- α-ThC2 (space group C2/c): revTPSS lattice parameter a 6.722 Å, unit cell dimension b 4.238 Å, c 6.675 Å, ∠(a, c) 103.84 ° [experimental value: a = 6.691, b = 4.231, c = 6.744 Å (monoclinic C2/c, powder, on the paper's own axes)]
- LiF (space group Fm-3m): LDA elastic stiffness constant C33 159 GPa, elastic stiffness constant C44 68.7 GPa, elastic stiffness constant C66 68.7 GPa [experimental value: C44 62.8 GPa (NaCl type, single crystal)]
- δ-aluminum oxyhydroxide (space group Pmn2₁): revPBE+D3 lattice parameter a 2.842 Å, unit cell dimension b 4.226 Å, c 4.727 Å [experimental value: a = 2.832, b = 4.224, c = 4.713 Å (diffraction, on the paper's own axes)]
- clinopyroxene LiCrGe₂O₆ (space group P2₁/c): HSE06+D3 enthalpy of formation -2.02 eV/atom
- Co2VGa (space group Fm-3m): rVV10 V/N 12.1 A^3/atom [experimental value: volume 12.08 Å³/atom (diffraction)]
- TiNiSb (space group F-43m): MS2 spin magnetic moment of Ti 0.00 Bohr magnetons
- YCu (space group Pm-3m): r²SCAN0 enthalpy of formation -0.20 eV/atom [experimental value: formation enthalpy -39 kJ/mol]
- Tl₂BiP₂S₇ (space group C2/c): r²SCAN+rVV10 cohesive energy 3.46 eV/atom
- scheelite-type calcium tungstate: BEEF-vdW V/N 13.8 A^3/atom [experimental value: volume 13.02 Å³/atom (298 K, diffraction)]
- M-type hexaferrite PbFe₁₂O₁₉: r²SCAN0 spin magnetic moment of Fe 4.07 Bohr magnetons, spin magnetic moment of O 0.38 Bohr magnetons
- cementite (Fe3C) (space group Pnma): HSEsol V/N 9.8 A^3/atom [experimental value: volume 9.68 Å³/atom (160 K, diffraction)]
- rhombohedral silver tantalate (space group R3c): r2SCAN enthalpy of formation -2.22 eV/atom
- rock-salt SmS (space group Fm-3m), 4f electrons in the valence: RPBE lattice parameter a 5.904 Å [experimental value: a = 5.97 Å (rocksalt, semiconducting phase)]
- half-Heusler titanium nickel tin: RPBE B_0 116 GPa [experimental value: bulk modulus 124.9 GPa]
- antimony trifluoride (SbF₃) (space group Ama2): rVV10 lattice parameter a 7.217 Å, unit cell dimension b 7.353 Å, c 4.768 Å [experimental value: a = 7.26, b = 7.46, c = 4.95 Å (single crystal, single-crystal diffraction, on the paper's own axes)]
- NiSO4·H2O (space group C2/c): AM05, Reuss's bound, as under hydrostatic pressure B_0 60 GPa [experimental value: bulk modulus 60 GPa (monoclinic kieserite type (alpha), high-pressure crystallography)]
- Tl₃AsS₄ fangite: PBE V/N 30.3 A^3/atom [experimental value: volume 27.39 Å³/atom (diffraction)]
- Ba2TbNbO6 (space group I4/m): r2SCAN electronic dielectric constant 4.45
- ZnIn2Te4 (space group I-4): PBE+D3 V/N 32.9 A^3/atom
- Ni2ZrSn (space group Fm-3m): HSEsol enthalpy of formation -0.65 eV/atom
- LiZnPO4 (space group Cc): revPBE theoretical bandgap 4.24 eV
- green phase Er211: PBEsol (remark: in its own antiferromagnetic order; 4f moments left out) total magnetic moment per atom 0.00 μB/atom
- tetraberyllium boride (Be₄B) (space group P4/nmm): RPBE rigidity modulus μ of the isotropic aggregate 145 GPa, isotropic modulus of elasticity E 320 GPa, isotropic Poisson ratio ν 0.101, elastic stiffness constant C11 357 GPa, elastic stiffness constant C12 -11.3 GPa, elastic stiffness constant C13 53.5 GPa [experimental value: shear modulus 135 GPa (ceramic, contains BeO and BeB2 impurities, some porosity), Poisson's ratio 0.094 (ceramic, 1.5% voids)]
- CuSO₄·5H₂O (space group P-1): optB88-vdW spin magnetic moment of Cu 0.69 Bohr magnetons
- Ru2TiSi (space group Fm-3m): optB88-vdW enthalpy of formation -0.83 eV/atom
- rubidium tetrachlorocuprate (Rb₂CuCl₄) (space group Cmce): LDA (remark: in its own antiferromagnetic order) total magnetic moment per atom 0.00 μB/atom
- face-centered cubic lead: vdW-DF2 lattice parameter a 5.238 Å [experimental value: a = 4.94 Å]
- lutetium manganite (LuMnO₃) (space group P6₃cm): r²SCAN+rVV10 V/N 11.8 A^3/atom [experimental value: volume 11.96 Å³/atom (293 K, diffraction)]
- rubidium carbonate (Rb₂CO₃) (space group P2₁/c): optB86b-vdW lattice parameter a 5.874 Å, unit cell dimension b 10.137 Å, c 7.165 Å, ∠(a, c) 99.28 °
- Tl2O (space group R-3m): vdW-DF-cx lattice parameter a 3.519 Å, c 37.755 Å [experimental value: a = 3.516, c = 37.67 Å (trigonal)]
- zincblende aluminum arsenide: B3LYP NAC-corrected ω_max at Γ 393 cm-1, zone-centre longitudinal optic mode frequency 393 cm-1 [experimental value: zone-centre LO phonon 49.5 meV]
- gadolinium aluminate perovskite (space group Pnma): HSEsol enthalpy of formation -3.53 eV/atom [experimental value: formation enthalpy -1785 kJ/mol (perovskite, 298 K)]